First-principles data

r²SCAN gives InPt₂Zn (Pmm2, No. 25) ((010) plane strained biaxially by +1%) an average DOS within approximately ±0.2 eV of the Fermi level of 0.258 states/eV per atom, an average electron speed at the Fermi level of 10.92 10⁵ m/s, a strain energy of 2.256 meV per atom and an average in-plane normal stress (+ tensile, − compressive) of 2.166 GPa.
PET-MAD-S 1.6 (machine-learned potential) predicts that HfYZr₂ (Cmmm, No. 65) has a lowest optical phonon frequency at Γ (imaginary shown as negative) of 57.25 1/cm.
HISS+SOC predicts that As₂Ga₄PSb (Pmm2, No. 25) has a computed E_gap of 1.30 eV.
GGA-PBEsol predicts that Sc2AsO2 (I4/mmm) has an average DOS within approximately ±0.2 eV of the Fermi level of 0.130 states/eV per atom, a Voigt–Reuss–Hill shear modulus of 31.79 GPa, a VRH Young's modulus of 85.84 GPa, an elastic tensor component C11 of 179.2 GPa, an elastic tensor component C12 of 100.2 GPa and an elastic tensor component C13 of 36.96 GPa.
rev-vdW-DF2 predicts that AuCuNi₂ (C2/m, No. 12) has a spin polarization around the Fermi energy of -34.90 % and a largest single-site spin moment (m_max) of 0.358 μB.
HSE06 gives AgF (P63/mmc) (-1.2% biaxial strain in the (0001) plane) (remark: doubtful: it relaxed to a cell whose proportions differ from the given one's by over 8%; without LO-TO splitting) an ω_max(Γ) of 326 1/cm.
r²SCAN gives ilmenite-type ZnSiO3 (R-3) (at 5 GPa) a computed smallest direct gap of 5.179 eV.
LDA gives Ca2TiSnO6 (Fm-3m) an E_form of -2.95 eV/atom.
HSEsol predicts that WMoRu6 (P-6m2) has an average volume per atom of 13.5 Å3/atom.
GGA-PBEsol predicts that TiIn3 (I4/mmm) has an average volume per atom of 20.5 Å3/atom.
LDA gives BeBi₄CdSn₂ (I4̄, No. 82) an average DOS within approximately ±0.2 eV of the Fermi level of 0.123 states/eV per atom.
GGA-PBEsol predicts that MgZn5Te6 (P3m1) has an elastic tensor component C13 of 27.70 GPa, an elastic tensor component C33 of 89.27 GPa, an elastic tensor component C44 of 16.59 GPa, an isotropic Poisson ratio (VRH) of 0.309, a longitudinal wave velocity of the polycrystalline aggregate of 3.731 km/s and a polycrystalline transverse sound velocity of 1.961 km/s.
HISS gives beta-YDS (+2% equibiaxial strain in (001), other strain components zero) a computed smallest direct gap of 7.261 eV.
GGA-PBEsol predicts that MgSc2GeO6 (R3) has a me* of 0.78 m_e.
vdW-DF3-opt1 gives LiGeP (P3m1) a harmonic average of the effective mass of holes over crystal directions of 0.513 m_e.
GGA-PBEsol gives kesterite BeCu₂S₄Sn an E_form of -0.56 eV/atom.
PET-OMat-S (machine-learned potential) gives Al₂In₄PSb₅ (P3m1, No. 156) (+3% equibiaxial strain in (0001), other strain components zero) (remark: without LO-TO splitting) an ω_max(Γ) of 298 1/cm.
HSE06 predicts that ZnGeAs₂ (zinc germanium diarsenide) (Pna2₁, No. 33) has a computed smallest direct gap of 1.122 eV. Experimentally, ZnGeAs2 (chalcopyrite, I-42d) has a band gap of 1.15 eV (300 K).
r²SCAN predicts that Al₂Se₃ (aluminium selenide) (R3̄c, No. 167) has an E_form of -0.92 eV/atom. When Al2Se3 (phase not stated) is measured, the formation enthalpy is -135.5 kcal/mol (298 K, combustion microbomb calorimetry).
r²SCAN gives CaCl₄ (P1̄, No. 2) a harmonic average of the effective mass of holes over crystal directions of 1.847 m_e.
r2SCAN+D3(BJ) predicts that Cl₃CuZn (Cmc2₁, No. 36) has an average volume per atom of 21.3 Å3/atom.
GGA-PBEsol predicts that ClNaO₂ (C2/c, No. 15) (under uniaxial strain of -0.5% in the [001] direction) has an average volume per atom of 15.0 Å3/atom.
LAK predicts that FeO₆Pb₂W (Fm3̄m, No. 225) (in the Ba₂FeWO₆ lattice) has an average DOS within approximately ±0.2 eV of the Fermi level of 0.226 states/eV per atom, a spin polarization around the Fermi energy of -100 % and a largest single-site spin moment (m_max) of 3.915 μB.
r²SCAN gives Hf₂InN (R3m, No. 160) an average volume per atom of 16.8 Å3/atom.
HSE06 gives AgAu₂In₂Sn (P4̄m2, No. 115) an average volume per atom of 23.3 Å3/atom.
HSE12 predicts that CdSnO₃ (cadmium metastannate) (P2₁/m, No. 11) has a computed smallest direct gap of 2.914 eV. In experiments on CdSnO3 (Pnma), the optical gap is 3.0 eV (at an unstated temperature).
HSE06 predicts that LiSr2AgO4 (P4/mmm) has an average volume per atom of 13.8 Å3/atom.
GGA-PBEsol predicts that LuTi2TaO8 (I-4m2) has an average volume per atom of 12.1 Å3/atom.
r2SCAN+D3(BJ) gives Rb2VCl3F (Immm) (+1.6% uniaxial strain along [001]) (remark: not the ground state) a largest single-site spin moment (m_max) of 2.395 μB, a strain energy of 1.062 meV per atom and a uniaxial stress σ (positive in tension) of 0.834 GPa.
r²SCAN predicts that AlCNb₂ (R3̄m, No. 166) has an average DOS within approximately ±0.2 eV of the Fermi level of 0.558 states/eV per atom, an average electron speed at the Fermi level of 4.215 10⁵ m/s, an orientationally averaged unscreened plasma frequency of 4.647 eV, an ωp (basal plane) of 4.749 eV, a ρ0λ averaged over transport directions of 11.70 10⁻¹⁶ Ω m² and an ab-plane ρ × λ of 11.08 10⁻¹⁶ Ω m².
GGA-PBEsol predicts that LuAlO3 (P21/m) (remark: without LO-TO splitting) has an ω_max(Γ) of 748 1/cm.
M08-HX predicts that BaBiIO₂ (I4mm, No. 107) has a computed smallest direct gap of 5.826 eV.